First-principles data

Pb2CdS3 (I4/mmm)
functional: hybrid DFT (HSE06)
volume: 25.0 Å³/atom

Hf2Ti7C6 (P1)
functional: DFT (PBEsol)
volume: 12.5 Å³/atom

Tb3Cr4Ni9C2 (P6/mmm)
functional: DFT (PBE)
volume: 13.6 Å³/atom

germanium phosphide (GeP) (P-3m1)
functional: rev-vdW-DF2
volume: 20.3 Å³/atom
experiment: GeP (C2/m): volume = 20.75 Å³/atom (90 K, diffraction)